LDA gives BeGePSb (Cc) (remark: doubtful: the gap is so narrow that the bands may be inverted) a harmonic average of the effective mass of holes over crystal directions of 0.155 m₀.
PBEsol predicts that Ba2Ag4Sn3P (P-4m2) has a volume per atom of 24.7 Å^3/atom.
HSE06+D3(BJ) gives C3H6N2S (P21/c) (under an applied pressure of 0.5 GPa) a lowest Γ-point phonon frequency excluding acoustic modes (imaginary reported as negative) of 18.27 cm⁻¹.
HSE03 gives In2Al2As3Sb (Fmm2) a volume per atom of 27.1 Å^3/atom.
r2SCAN gives PbBeZnSe3 (P3m1) a volume per atom of 24.9 Å^3/atom.
SevenNet-l3i5 (machine-learned potential) predicts that HfZrCo2Ni2Zn2 (P-4m2) has a volume per atom of 14.0 Å^3/atom.
r2SCAN predicts that InAl4P2As3 (Imm2) has a me* of 0.34 m₀.
r2SCAN predicts that TaPt5 (P-62m) has an E_form of -0.50 eV per atom.
WC predicts that Cs2TlCl5 (I4mm) (+1.5% [110] uniaxial strain) has a me* of 0.74 m₀.
SevenNet-l3i5 (machine-learned potential) predicts that Cs2KCrBrCl5 (I4mm) has an E_form of -1.69 eV per atom.
PET-OMat-S (machine-learned potential) predicts that SrCaNI (R-3m) has a lowest Γ-point phonon frequency excluding acoustic modes (imaginary reported as negative) of 44.39 cm⁻¹.
PBEsol gives Mg2SiGeO6 (P1) (-0.75% uniaxial strain along [001]) (remark: doubtful: it relaxed to a cell whose proportions differ from the given one's by over 8%) a me* of 0.38 m₀.
PBEsol gives Co2PtPd (P4/mmm) (+1% [001] uniaxial strain) a unit-cell edge length a of 2.637 Å, a unit-cell edge length c of 14.78 Å, a density ρ of 13.55 g cm⁻³, an average distance from each atom to its closest neighbor of 2.621 Å, a minimum first-shell distance around Co of 2.618 Å and a longest Co–neighbour distance in the first coordination sphere of 2.637 Å.
HSE06 gives TaWCo3Ni3 (Amm2) an electronic density of states near the Fermi level (within about 0.2 eV) of 0.200 states/eV per atom, a modulus of rigidity (Hill average) of 128.7 GPa, a Hill-averaged Young's modulus of 335.0 GPa, a VRH Poisson's ratio of 0.301, a longitudinal wave speed cL in a polycrystal of 5.891 km s⁻¹ and a polycrystalline transverse sound velocity of 3.143 km s⁻¹.
r2SCAN+D3(BJ) gives β-GaS (P63/mmc) a volume per atom of 21.4 Å^3/atom. In the lab, it shows a volume of 21.57 Å³/atom (diffraction).
PBEsol gives B2 TiIr an electronic density of states near the Fermi level (within about 0.2 eV) of 1.690 states/eV per atom.